First-principles data

With r2SCAN+rVV10, we obtain for SrCaZnSbAs (Cmc21) a m*_h,a of 0.11 m0, a c-axis hole mass m_h,c of 0.58 m0 and a hole mass along the b-axis of 0.59 m0.

Calculations on C18H10Ca2CuO14 (P-1, triclinic) with r2SCAN+rVV10 yield a volume of 10 Å³/atom. Experimentally, it has a volume of 10.48 Å³/atom (296 K, diffraction).

With r2SCAN+rVV10, we obtain for KLi2PSe4 (I-42m, tetragonal) a shear elastic modulus of 15.7 GPa, an E of 39.7 GPa, a negative ratio of transverse to axial strain of 0.27, a volumetric mass density of 3.42 g/cm3, a bulk modulus of 27.4 GPa and a universal anisotropic index of 0.32.

With r2SCAN meta-GGA, we obtain for CuAu5 (P4/mmm, tetragonal) a CIE 1976 lightness of 82, an a* coordinate in CIELAB color space of 8, a b* (CIELAB color) of 14 and a chroma C* of 16.